Computed values

crystal & symmetry & system & theory & result & measured \\
\hline
C$_{5}$Si$_{2}$Ta$_{2}$Ti & P3m1, trigonal & - & r2SCAN & lattice parameter along the a axis 3.238 Å; unit-cell edge length c 13.62 Å; density 7.059 g/cc; average nearest-neighbour interatomic distance 1.977 Å & - \\
HfNTa$_{2}$ & P4/nmm, tetragonal & - & r2SCAN & lattice parameter along the a axis 3.291 Å; unit-cell edge length c 11.16 Å; density 15.23 g/cc; average nearest-neighbour interatomic distance 2.310 Å; shortest N nearest-neighbour distance 2.130 Å; longest N bond length in the first coordination shell 2.328 Å & - \\
C$_{4}$SiTaV$_{2}$ & P3m1, trigonal & at p = 4.5 GPa & r2SCAN & lattice parameter along the a axis 3.163 Å; unit-cell edge length c 10.62 Å; density 6.478 g/cc; average nearest-neighbour interatomic distance 1.919 Å; mean V-site bond distance (CN = 4) 1.939 Å & - \\
F$_{6}$NS$_{2}$Sb & C2/m, monoclinic & at p = 3 GPa & r²SCAN+D3(BJ) & lattice parameter along the a axis 9.318 Å; length of lattice vector b 6.038 Å; density 3.599 g/cc; average nearest-neighbour interatomic distance 1.769 Å; shortest F nearest-neighbour distance 1.890 Å; longest F bond length in the first coordination shell 1.891 Å & F6NS2Sb (C2/m): a = 9.74, b = 6.644, c = 5.334 Å (single crystal, 183.2 K, single-crystal X-ray diffraction, on the paper's own axes) \\
NiCo2SiGe & P-6m2 & - & r2SCAN & lattice parameter along the a axis 3.753 Å; unit-cell edge length c 4.920 Å; density 7.670 g/cc; average nearest-neighbour interatomic distance 2.333 Å; shortest Ge nearest-neighbour distance 2.460 Å; longest Ge bond length in the first coordination shell 2.486 Å & - \\
HP3-silicon disulfide & - & - & r2SCAN & lattice parameter along the a axis 5.543 Å; unit-cell edge length c 8.696 Å; density 2.292 g/cc; average nearest-neighbour interatomic distance 2.136 Å; shortest S nearest-neighbour distance 2.136 Å; longest S bond length in the first coordination shell 2.136 Å & a = 5.42, c = 8.718 Å (diffraction); SiS2 (Ibam): density = 2020 kg/m³ (298 K) \\
ordered Sn$_{0.875}$Ge$_{0.125}$ & Cm, monoclinic & at p = 6 GPa & r2SCAN & lattice parameter along the a axis 16.38 Å; length of lattice vector b 4.393 Å; unit-cell edge length c 7.608 Å; density 6.181 g/cc; average nearest-neighbour interatomic distance 2.662 Å; shortest Ge nearest-neighbour distance 2.600 Å & - \\
CuInPdTi & F-43m, cubic & - & r2SCAN & lattice parameter along the a axis 6.310 Å; density 8.795 g/cc; average nearest-neighbour interatomic distance 2.732 Å & - \\
AgAlSe$_{2}$ (silver aluminum selenide) & P-4m2, tetragonal & -0.75% equibiaxial strain in (001) & r2SCAN & lattice parameter along the a axis 3.909 Å; unit-cell edge length c 6.385 Å; density 4.984 g/cc; average nearest-neighbour interatomic distance 2.467 Å; shortest Al nearest-neighbour distance 2.407 Å; longest Al bond length in the first coordination shell 2.407 Å & unstrained AgAlSe2 (chalcopyrite, I-42d): density = 5.07 g/cm³ (X-ray) \\
Cd$_{4}$S$_{6}$SeZn$_{3}$ & R3m, rhombohedral & +1% equibiaxial strain in (0001) & HSE06 & lattice parameter along the a axis 4.074 Å; unit-cell edge length c 69.56 Å; density 4.569 g/cc; average nearest-neighbour interatomic distance 2.453 Å; shortest Se nearest-neighbour distance 2.459 Å; longest Se bond length in the first coordination shell 2.595 Å & - \\
ordered In$_{0.25}$Ga$_{0.5}$Al$_{0.25}$Sb & I-4, tetragonal & - & r2SCAN & lattice parameter along the a axis 6.253 Å; unit-cell edge length c 12.47 Å; density 5.233 g/cc; average nearest-neighbour interatomic distance 2.680 Å; shortest In nearest-neighbour distance 2.815 Å; longest In bond length in the first coordination shell 2.815 Å & - \\
TaW2N3 & P31m & - & r2SCAN & lattice parameter along the a axis 5.232 Å; unit-cell edge length c 6.148 Å; density 13.46 g/cc; average nearest-neighbour interatomic distance 1.970 Å & - \\
ordered Sr$_{0.5}$Ca$_{0.5}$O & R-3m, rhombohedral & - & r2SCAN & lattice parameter along the a axis 3.526 Å; unit-cell edge length c 17.33 Å; density 4.264 g/cc; average nearest-neighbour interatomic distance 2.473 Å & - \\
Hf$_{5}$Pt$_{3}$ & P-4m2, tetragonal & - & r2SCAN & lattice parameter along the a axis 5.306 Å; unit-cell edge length c 5.278 Å; density 16.51 g/cc; average nearest-neighbour interatomic distance 2.699 Å; shortest Hf nearest-neighbour distance 2.639 Å; longest Hf bond length in the first coordination shell 3.344 Å & - \\
AlAs$_{2}$B$_{3}$P$_{2}$ & P3m1, trigonal & - & r2SCAN & lattice parameter along the a axis 3.405 Å; unit-cell edge length c 11.66 Å; density 3.846 g/cc; average nearest-neighbour interatomic distance 2.059 Å & - \\
AlBN$_{2}$ & R3m, rhombohedral & - & r2SCAN & lattice parameter along the a axis 2.853 Å; unit-cell edge length c 13.97 Å; density 3.330 g/cc; average nearest-neighbour interatomic distance 1.643 Å; shortest Al nearest-neighbour distance 1.801 Å; longest Al bond length in the first coordination shell 1.872 Å & - \\
MoO$_{2}$V & R-3m, rhombohedral & - & PBEsol & lattice parameter along the a axis 2.697 Å; unit-cell edge length c 19.72 Å; density 7.173 g/cc; average nearest-neighbour interatomic distance 2.002 Å & - \\
AgBiMg & C2/m, monoclinic & - & PBEsol & lattice parameter along the a axis 8.644 Å; length of lattice vector b 4.947 Å; unit-cell edge length c 7.535 Å; density 7.940 g/cc; average nearest-neighbour interatomic distance 2.867 Å; β (conventional cell) 117.7 deg & - \\
CsK2Na2H5 & C2/m & - & PBEsol & lattice parameter along the a axis 12.73 Å; length of lattice vector b 3.688 Å; unit-cell edge length c 9.983 Å; density 2.061 g/cc; average nearest-neighbour interatomic distance 2.552 Å; β (conventional cell) 115.7 deg & - \\
BaCl$_{3}$S$_{3}$Sr$_{2}$Tl$_{3}$ & Cm, monoclinic & -1% equibiaxial strain in (001) & r2SCAN & lattice parameter along the a axis 7.471 Å; length of lattice vector b 12.94 Å; unit-cell edge length c 8.329 Å; density 4.878 g/cc; average nearest-neighbour interatomic distance 2.979 Å; shortest Sr nearest-neighbour distance 2.936 Å & - \\
Cs2SF4Cl2 & I4/m & - & PBEsol & lattice parameter along the a axis 7.116 Å; unit-cell edge length c 9.725 Å; density 3.000 g/cc; average nearest-neighbour interatomic distance 2.211 Å & - \\
GaHfVZn & F222, orthorhombic & - & r2SCAN & lattice parameter along the a axis 5.633 Å; length of lattice vector b 5.638 Å; unit-cell edge length c 7.905 Å; density 9.645 g/cc; average nearest-neighbour interatomic distance 2.806 Å; average distance between V and its 12 nearest neighbours 2.810 Å & - \\
AlCo$_{2}$NiPtSi & I2$_{1}$2$_{1}$2$_{1}$, orthorhombic & -1.5% equibiaxial strain in (100) & r2SCAN & lattice parameter along the a axis 5.492 Å; length of lattice vector b 5.394 Å; unit-cell edge length c 10.65 Å; density 8.984 g/cc; average nearest-neighbour interatomic distance 2.302 Å; shortest Al nearest-neighbour distance 2.329 Å & - \\
Pt3Cu2 & R-3m & at 8 GPa & r2SCAN & lattice parameter along the a axis 2.691 Å; unit-cell edge length c 32.34 Å; density 17.50 g/cc; average nearest-neighbour interatomic distance 2.603 Å & - \\